First-principles data

According to DFT (r2SCAN), orthorhombic lithium magnesium nitride has a V/N of 10 A^3/atom.
At the DFT (LDA) level, Ba2RhH4 (I4/mmm, No. 139) shows a V/N of 17 A^3/atom.
At the DFT (r2SCAN) level, GdHf3H8 (Pm-3m, No. 221) shows a V/N of 9 A^3/atom.
At the DFT (r2SCAN) level, SrTiN2 (P4/nmm, No. 129) shows a V/N of 14 A^3/atom.
At the DFT (r2SCAN) level, RhH2 (rhodium dihydride) (P63mc, No. 186) shows a V/N of 7 A^3/atom.
As measured, Na2O (Fm-3m) has a volume of 14.25 Å³/atom (diffraction). According to r²SCAN+rVV10, antifluorite sodium oxide has a V/N of 14 A^3/atom.
When Ag2S (P21/c) is measured, the volume is 18.90 Å³/atom (diffraction). According to DFT (r2SCAN), Ag2S (silver sulfide) (P212121, No. 19) has a V/N of 18 A^3/atom.
According to DFT (r2SCAN), AcBiO2Se (Cm, No. 8) (NSP calculation) has a V/N of 21 A^3/atom.